First-principles data

yttrium zirconium niobium oxide YZr₂NbO₈ in No. 82 / HSE06 / calculated band gap 5.00 eV
HfPdAgAl in F-43m / HISS / calculated band gap 0.00 eV
coesite (SiO₂), biaxial ε∥ = +2.4%, (100) plane / DD-r2SCANH / calculated band gap 10.04 eV [observed: unstrained SiO2 (P3121): band gap = 8.6 eV (XPS valence edge plus core-level electron energy loss onset)]
V-Ag-Zn compound V₂Ag₃Zn in No. 123 / r2SCAN+rVV10 (remark: not the ground state; doubtful) / calculated band gap 0.00 eV
Ba2Cu in I4/mmm, on the lattice of Ba2Ag / HSE06 / calculated band gap 0.00 eV
TeSeO₆ in No. 148, -1.2% strain applied along the [0001] axis / GW (G0W0@HSE06) / calculated band gap 3.37 eV
Sc-Ga-Al compound ScGaAl in No. 187 / PBEsol / calculated band gap 0.00 eV
lithium indium fluoride Li₅InF₈ in No. 119 / PBEsol / calculated band gap 5.19 eV
potassium arsenide K₃As in No. 194 / GW (G0W0@PBE) / calculated band gap 0.48 eV
YMnPb in P63/mmc / HISS / calculated band gap 0.00 eV
L12 FePt3 in Pm-3m, -1.5% uniaxial strain along [110] / HSE06 (remark: not the ground state) / calculated band gap 0.00 eV
NaCl-type TlI, cell parameters taken from TlAt / DD-r2SCANH / calculated band gap 3.54 eV [observed: unstrained TlI (Cmcm): band gap = 2.79 eV]
strontium tin sulfide SrSnS₃ in No. 12 / GLLB-SC / calculated band gap 1.67 eV
Sr₄Ca₂P₃At₃ in No. 12 / HSE06 / calculated band gap 2.46 eV
Ga2InNSb2 in Cm / PBEsol / calculated band gap 0.00 eV
Ca-Mg-Zn-In compound CaMgZn₂In in No. 119, cell parameters taken from CaMgZn₂Al / HSE06 / calculated band gap 0.00 eV
ordered Mo₀.₅W₁.₅Nb in No. 123 / HSE06 / calculated band gap 0.00 eV
orthorhombic Sb₂Se₃ in No. 62 / HSE06+D3 / calculated band gap 1.43 eV [observed: band gap = 1.2 eV (orthorhombic, 0 K, approximate)]
Zr₃SSe₅ in No. 156, under biaxial strain of +2% in the (0001) plane, other dimensions fixed / DSH / calculated band gap 1.32 eV
ordered Mg₀.₇₅Zn₀.₂₅O in No. 12, under biaxial strain of +1.6% in the (010) plane, other dimensions fixed / SCAN0 / calculated band gap 6.09 eV
Cu4TiSe4 in I-42m / HSE06 / calculated band gap 2.09 eV [observed: Cu4TiSe4 (cubic, sulvanite-related 2x2x2 superstructure, F-43c): band gap = 1.15 eV (film, spectroscopic ellipsometry)]
ordered chalcopyrite ZnSnP₂ / B3LYP / calculated band gap 1.98 eV [observed: band gap = 1.64 eV (chalcopyrite, photoelectrochemical measurement)]
ordered Hg₀.₁₂₅Zn₀.₈₇₅S₀.₇₅Te₀.₂₅ in No. 156, biaxial ε∥ = +3%, (0001) plane / TPSSh / calculated band gap 0.95 eV
yttrium rhodium cobalt phosphide YRhCoP₂ in No. 119 / HSE06 (remark: not the ground state) / calculated band gap 0.00 eV